BEEF-vdW predicts that AlB$_{4}$N$_{5}$ (I$\bar{4}$) has a hole mass (harmonic mean over directions) of 0.611 m_e, a shear modulus (Hill average) of 266.4 GPa, a Young's modulus (Hill average) of 624.0 GPa, an elastic constant C11 of 631.5 GPa and an elastic constant C12 of 130.1 GPa. As measured, unstrained OsB2 (Pmmn) has a volume of 9.18 Å³/atom (diffraction). HSE06 gives orthorhombic osmium diboride (-2% biaxial strain in the (001) plane) a volume of 8.7 Å³/atom. optB86b-vdW gives Hf$_{2}$Sn$_{3}$S$_{4}$Se$_{6}$ (P3m1) a calculated band gap of 0.37 eV. PET-OMAD-S (machine-learned potential) gives In2Ga2AlAs5 (I-4m2) (remark: without LO-TO splitting) a highest zone-center phonon frequency of 355 cm-1. PET-MAD-S 1.6 (machine-learned potential) predicts that ordered In$_{0.5}$Ga$_{0.5}$As (P3m1) has a formation energy of -0.39 eV/atom. In experiments on unstrained MnPd (CuAuI type, P4/mmm), the ordered moment is 4.4 μB (for Mn, 298 K, neutron diffraction). r2SCAN predicts that CuAu-I-type MnPd (-0.75% uniaxial strain along [110]) has a density of states within about 0.4 eV of the Fermi level of 0.418 states/eV per atom, a highest zone-centre vibration of the computed cell of 208.6 cm⁻¹, a largest spin moment on one atom of 4.273 μB, an energy relative to the unstrained cell of 0.439 meV/atom and a uniaxial stress, positive in tension of -1.262 GPa. PBEsol gives TiNbGe$_{2}$Si$_{2}$ (F222) a volume of 14.9 Å³/atom. r²SCAN+rVV10 gives LaNiAl$_{4}$Ge$_{2}$ (R$\bar{3}$m) (+2% biaxial strain in the (0001) plane) a density of states within about 0.2 eV of the Fermi level of 0.217 states/eV per atom, an energy relative to the unstrained cell of 9.413 meV/atom and a mean in-plane stress, positive in tension of 3.755 GPa. r2SCAN gives Ti2Ru3AgAl2 (P4/mmm) a formation energy of -0.68 eV/atom. PBEsol gives Rb$_{2}$K$_{2}$Sr$_{3}$CaP$_{4}$ (Fmm2) a hole mass (harmonic mean over directions) of 0.860 m_e, a shear modulus (Hill average) of 9.09 GPa, a Young's modulus (Hill average) of 23.85 GPa, a Poisson's ratio (Hill average) of 0.312 and a longitudinal speed of sound in a polycrystal of 3.506 km/s. PBEsol gives BaInGa$_{3}$ (I$\bar{4}$m2) (+3% biaxial strain in the (001) plane) a lowest optical phonon at the zone centre (negative if imaginary) of 50.38 cm⁻¹. r2SCAN predicts that InGa$_{3}$As$_{2}$Sb$_{2}$ (Amm2) has a lattice constant a of 4.261 Å, a lattice constant b of 8.486 Å, a lattice constant c of 12.06 Å, a density of 5.464 g/cm³, a mean distance to the nearest neighbour of 2.556 Å and a mean distance from Sb to its 4 nearest neighbours of 2.667 Å. PBEsol gives Cd2AlBiO6 (R3) (on the lattice of Mg2AlBiO6) (remark: doubtful) a mean electronic relative permittivity of 5.257 and a long-wavelength refractive index (mean over directions) of 2.293. HSE12s predicts that β-Sn (I41/amd) (-3.6% uniaxial strain along [100], other dimensions held) has a lowest optical phonon at the zone centre (negative if imaginary) of 50.67 cm⁻¹. PBEsol gives La$_{2}$CuAl (Pmm2) a density of states within about 0.2 eV of the Fermi level of 0.716 states/eV per atom, a mean Fermi velocity of 3.054 10⁵ m/s, a shear modulus (Hill average) of 26.91 GPa, a Young's modulus (Hill average) of 68.81 GPa, a Drude plasma energy (mean over directions) of 3.296 eV and a resistivity times mean free path, ρλ (mean over directions) of 19.45 10⁻¹⁶ Ω m². r2SCAN predicts that V$_{2}$AuCu (P4/mmm) has a formation energy of 0.10 eV/atom. PET-MAD-S 1.6 (machine-learned potential) predicts that Cd2Ge2AsP3 (C2) has a formation energy of -0.16 eV/atom. r2SCAN gives Na$_{2}$CuBi (Cmcm) a calculated smallest direct gap of 0.799 eV. rVV10 predicts that MoWSe2Te2 (P-6m2) has a volume of 23.9 Å³/atom. r²SCAN+rVV10 predicts that NbMoN (P4/nmm) (+1% biaxial strain in the (001) plane) has a density of states within about 0.2 eV of the Fermi level of 0.311 states/eV per atom, an energy relative to the unstrained cell of 5.064 meV/atom and a mean in-plane stress, positive in tension of 6.549 GPa. r2SCAN gives Zr$_{2}$Ti$_{2}$Ru (R$\bar{3}$m) a density of states within about 0.2 eV of the Fermi level of 0.670 states/eV per atom. AM05 gives TaMo$_{2}$ (Cmmm) a density of states within about 0.2 eV of the Fermi level of 0.495 states/eV per atom. SevenNet-l3i5+D3(BJ) (machine-learned potential) predicts that chalcopyrite magnesium silicon arsenide (+1.8% shear strain between [001] and [100]) has an energy relative to the unstrained cell of 0.692 meV/atom and a shear stress of 0.532 GPa. Experimentally, MnFe2Si (Fm-3m) has a volume of 10.92 Å³/atom (diffraction). r2SCAN predicts that Heusler MnFe$_{2}$Si has a volume of 10.7 Å³/atom. PBEsol gives NaSnAs (R3m) an elastic Debye temperature of 217.3 K. HSE06 predicts that Cs$_{2}$SnCl$_{2}$I$_{2}$ (I4/mmm) (+1.6% biaxial strain in the (100) plane, other dimensions held) (remark: without LO-TO splitting) has a highest zone-center phonon frequency of 112 cm-1. Experimentally, unstrained BN (phase not stated) has a band gap of 5.9 eV (298 K). mBJ gives w-BN (P63mc) (+2.4% uniaxial strain along [11-20]) a calculated band gap of 6.68 eV. Experimentally, Sc2S3 (Fddd) has a formation enthalpy of -1171.5 kJ/mol (298 K). PBEsol gives scandium(III) sulfide (P2$_{1}$/m) a formation energy of -1.94 eV/atom. r2SCAN predicts that Zr$_{2}$CoIr$_{3}$In$_{2}$ (C222) has a longest distance from Ir to its first shell of neighbours of 3.053 Å. LDA predicts that AlB$_{2}$P$_{2}$Sb (P3m1) has a volume of 16.5 Å³/atom. MACE-MPA-0 (machine-learned potential) predicts that Cr$_{6}$Al$_{2}$GaC$_{3}$ (C2/m) has a volume of 11.0 Å³/atom. PBEsol predicts that Na$_{2}$SnH$_{6}$ (Fm$\bar{3}$m) has a shear modulus (Hill average) of 4.08 GPa, a Young's modulus (Hill average) of 11.42 GPa, an elastic constant C11 of 20.55 GPa, an elastic constant C12 of 18.50 GPa, an elastic constant C44 of 9.24 GPa and a Poisson's ratio (Hill average) of 0.401.